DFT results

Q: What does rSCAN give for HfRhBi (space group F-43m) (on the lattice of HfRhSb)?
A: The calculated bandgap is 1.1 eV.

Q: What does DFT (r2SCAN) give for Pb4Hg2SnTe7 (space group R3m)?
A: The formation energy is -0.3 eV per atom.

Task: estimate the DFT-LDA result for tetragonal ordered Ga0.8Al0.2Sb (space group I-4, no. 82).
Answer: lowest optical-branch frequency at the BZ center (negative for an imaginary mode) 68.66 cm-1

Task: estimate the HSE12s result for tetragonal MgY2ScN (space group P4/mmm, no. 123).
Answer: cell volume per atom 22 Å³ per atom

Task: estimate the DFT (PBEsol) result for Cr4Mg (space group P-1).
Answer: calculated bandgap 0.0 eV

Q: What does hybrid DFT (HSE06) give for wurtzite AlN (-1.6% equibiaxial strain in (11-20))?
A: The calculated minimum direct band gap is 5.759 eV.
When unstrained AlN (adamantine, P63mc) is measured, the band gap is 6.2 eV (300 K).

Q: What does optB88-vdW give for Ti3Mo2 (space group R-3m) (-1% biaxial strain in the (0001) plane)?
A: The calculated bandgap is 0.0 eV.

Q: What does DFT (r2SCAN) give for tetragonal CsCl2 (space group I4/mmm, no. 139) (under uniaxial strain of -1.5% in the [100] direction, other dimensions fixed)?
A: The elastic strain energy is 0.512 meV per atom and the σ (uniaxial, tension positive) is -0.273 GPa.

Task: estimate the rMGGAC result for rhombohedral MgCN2 (space group R-3m, no. 166) (under uniaxial strain of +1% in the [0001] direction, other dimensions fixed).
Answer: calculated minimum direct band gap 5.621 eV

Task: estimate the SCAN result for orthorhombic Mo2IrNi (space group Pmmm, no. 47).
Answer: average DOS within approximately ±0.2 eV of the Fermi level 0.652 states/eV per atom and mean Fermi velocity ⟨vF⟩ 4.022 10⁵ m/s

Q: What does PET-OMat-S (machine-learned potential) give for cubic Cu2Si (space group Fm-3m, no. 225)?
A: The lowest optical-branch frequency at the BZ center (negative for an imaginary mode) is 160.1 cm-1.

Q: What does rev-vdW-DF2 give for LaH2Br (space group R-3m)?
A: The calculated bandgap is 2.3 eV.

Task: estimate the SevenNet-l3i5 (machine-learned potential) result for monoclinic VRh (space group P2/m, no. 10).
Answer: cell volume per atom 14 Å³ per atom
In the lab, VRh (P4/mmm) shows a volume of 13.58 Å³/atom (diffraction).

Q: What does BLYP give for zinc blende BP (-1.2% uniaxial deformation along [001])?
A: The cell volume per atom is 12 Å³ per atom.
When unstrained BP (F-43m) is measured, the volume is 11.68 Å³/atom (diffraction).

Task: estimate the AM05 result for K2NaTaO8 (space group I-42m).
Answer: lowest optical-branch frequency at the BZ center (negative for an imaginary mode) 34.19 cm-1

Q: What does DFT (PBEsol) give for InGaAlBP4 (space group I-4)?
A: The cell volume per atom is 19 Å³ per atom.

Q: What does r2SCAN+SOC give for trigonal Ti2C (space group P-3m1, no. 164)?
A: The cell volume per atom is 13 Å³ per atom.

Task: estimate the PET-OMAD-S (machine-learned potential) result for cubic Mg2FeH6 (space group Fm-3m, no. 225).
Answer: Hill-averaged shear modulus GH 62.41 GPa, VRH-averaged elastic modulus E 147.6 GPa, stiffness matrix element C11 172.0 GPa, stiffness matrix element C12 30.19 GPa, stiffness matrix element C44 57.31 GPa and Poisson's ratio from the Hill-averaged bulk and shear moduli 0.182

Q: What does DFT (PBEsol) give for monoclinic Y2Ge2O7 (space group C2/m, no. 12)?
A: The cell volume per atom is 14 Å³ per atom.
Measurements on Y2Ge2O7 (P41212) find a volume of 13.02 Å³/atom (diffraction).

Q: What does DFT (r2SCAN) give for ilmenite-type CaSnO3?
A: The cell volume per atom is 13 Å³ per atom.
In experiments on it, the volume is 13.29 Å³/atom (diffraction).

Task: estimate the DFT (PBEsol) result for tetragonal ordered Cd0.6Zn0.4Te (space group I-4m2, no. 119).
Answer: cell volume per atom 32 Å³ per atom

Q: What does DFT (PBEsol) give for Ga6AlSb7 (space group R3m)?
A: The stiffness matrix element C44 is 27.43 GPa, the Poisson's ratio from the Hill-averaged bulk and shear moduli is 0.251, the HV (empirical estimate) is 4.664 GPa, the aggregate compressional wave velocity VP is 4.156 km/s, the speed of sound (shear waves, polycrystal) is 2.397 km/s and the Debye characteristic temperature from elastic data is 259.0 K.

Task: estimate the PET-MAD-S 1.6 (machine-learned potential) result for rhombohedral Ta2SiC (space group R-3m, no. 166) (remark: doubtful: the cell is unstable against strain in DFT).
Answer: Hill-averaged shear modulus GH 80.43 GPa, VRH-averaged elastic modulus E 213.6 GPa, stiffness matrix element C11 291.2 GPa, stiffness matrix element C12 133.8 GPa, stiffness matrix element C13 170.2 GPa and stiffness matrix element C33 349.8 GPa

Task: estimate the hybrid DFT (HSE06) result for tetragonal LaGa4 (space group I4/mmm, no. 139).
Answer: cell volume per atom 21 Å³ per atom